C$_2$H$_8$N$_2$ [P2$_1$/c, no. 14], pressure: 2 GPa
functional: DFT (r2SCAN)
calculated band gap E$_g$: 4.85 eV

Ba$_2$ScAl$_3$O$_8$ [P3, no. 143]
functional: DFT (PBEsol)
mean atomic volume: 15.6 Å³ per atom

RhSn$_2$ [Fm$\bar{3}$m, no. 225]
functional: rSCAN
DOS within ~0.2 eV of E$_F$: 0.377 states/eV per atom
average Fermi velocity: 8.551 10⁵ m/s

K$_2$BaSnI$_6$ [R3, no. 146], pressure: 2 GPa
functional: DFT (r2SCAN)
mean atomic volume: 43.7 Å³ per atom

carbon diselenide (CSe$_2$) [Pa$\bar{3}$, no. 205]
functional: HSEsol
calculated band gap E$_g$: 3.12 eV

Mn4WIn3 [P4/mmm]
functional: MACE-MPA-0 (machine-learned potential)
remark: without LO-TO splitting
highest-frequency Γ mode without LO–TO splitting: 213 cm^-1

AuSbSn [R$\bar{3}$m, no. 166], lattice fixed to that of CuSbSn
functional: DFT (LDA)
DOS within ~0.2 eV of E$_F$: 0.254 states/eV per atom

Au$_8$Ag [I4/mmm, no. 139]
functional: DFT (r2SCAN)
DOS within ~0.2 eV of E$_F$: 0.237 states/eV per atom

La$_2$MnZnAs$_2$S$_2$ [P$\bar{4}$m2, no. 115]
functional: AM05
largest atomic spin magnetic moment: 3.920 μB

EuCuSF [P4/nmm], -1% uniaxial strain along [001]
functional: TASK
largest atomic spin magnetic moment: 6.602 μB

Cd$_2$GeS$_4$ [I$\bar{4}$2m, no. 121]
functional: DFT (r2SCAN)
harmonic mean of the directional hole effective masses: 0.871 m0
Hill-averaged shear modulus G$_H$: 14.23 GPa
E$_{VRH}$: 37.55 GPa
elastic tensor component C$_{11}$: 49.13 GPa
elastic tensor component C$_{12}$: 22.45 GPa

MgZnMo2N4 [P-3m1], -2.4% uniaxial strain along [0001]
functional: DFT (PBEsol)
calculated smallest valence-to-conduction band gap at the same k-point: 1.859 eV

Ge7SSe5Te [R3m]
functional: PET-OMAD-S (machine-learned potential)
remark: without LO-TO splitting
highest-frequency Γ mode without LO–TO splitting: 240 cm^-1

CaCo$_5$ [P6/mmm, no. 191], [11$\bar{2}$0], [1$\bar{1}$00] shear strain component = +1.2%
functional: DFT (r2SCAN)
calculated band gap E$_g$: 0.00 eV

Na2LiCu3Si6 [R32]
functional: DFT (r2SCAN)
mean atomic volume: 21.5 Å³ per atom

W2Te [C2/m]
functional: MVS
DOS within ~0.4 eV of E$_F$: 0.482 states/eV per atom

V4CoNi3Si4 [Pmm2], at 4 GPa
functional: hybrid DFT (HSE06)
calculated band gap E$_g$: 0.00 eV

K$_4$Sn$_4$As$_2$SbP [Cm, no. 8]
functional: DFT (r2SCAN)
formation energy from the elements: -0.46 eV/atom

Cu$_2$HgSiO$_4$ [Pmn2$_1$, no. 31], -0.75% axial strain in the [010] direction
functional: DFT (r2SCAN)
strain energy E$_s$: 0.144 meV atom⁻¹
applied uniaxial stress (σ > 0 for tension): -0.432 GPa

YNiCu [Pmma], -1% biaxial strain in the (100) plane
functional: DFT (LDA)
mean atomic volume: 16.5 Å³ per atom

PtZr3S6Se2 [R-3m]
functional: r2SCAN50
calculated smallest valence-to-conduction band gap at the same k-point: 3.451 eV

UH2O4 [Cmce]
functional: SevenNet-l3i5 (machine-learned potential)
mean atomic volume: 11.0 Å³ per atom
experiment: UH2O4 (Pbca): volume 12.59 Å³/atom (diffraction)

V5Ir [Cmmm], at 6 GPa
functional: DFT (PBEsol)
calculated band gap E$_g$: 0.00 eV

famatinite Cu3SbS4 [I-42m]
functional: hybrid DFT (HSE06)
remark: doubtful
calculated band gap E$_g$: 0.47 eV
experiment: band gap 0.74 eV (famatinite, 298 K)

Cr2Co3Ir3 [Fmmm], +1.5% uniaxial strain along [100]
functional: SOGGA
remark: doubtful
net magnetization: 0.07 μB/atom

NbCo$_5$ [Cmmm, no. 65], spin-polarized, FM
functional: DFT (PBEsol)
formation energy from the elements: -0.07 eV/atom

Cd6LaSc [P4/mmm]
functional: DFT (r2SCAN)
formation energy from the elements: -0.28 eV/atom

Cd$_3$Zn$_3$Se$_5$Te [P3m1, no. 156], -0.8% (0001) biaxial strain
functional: hybrid DFT (HSE06)
perpendicular strain ε$_⊥$ along the (0001) normal: 0.547 %

YAgSe2 [P-421m]
functional: HSEsol
calculated band gap E$_g$: 1.79 eV

NiTa2Ge2 [C2/m]
functional: DFT (LDA)
DOS within ~0.2 eV of E$_F$: 0.260 states/eV per atom

FePt$_3$Ni$_2$ [P1, no. 1], P1 atomic arrangement
functional: hybrid DFT (HSE06)
remark: doubtful: it includes the strain energy of another functional's geometry
formation energy from the elements: -0.37 eV/atom

V$_5$Fe [Cmmm, no. 65]
functional: hybrid DFT (HSE06)
lowest ω$_{opt}$(Γ) (< 0 if imaginary): 169.0 cm^-1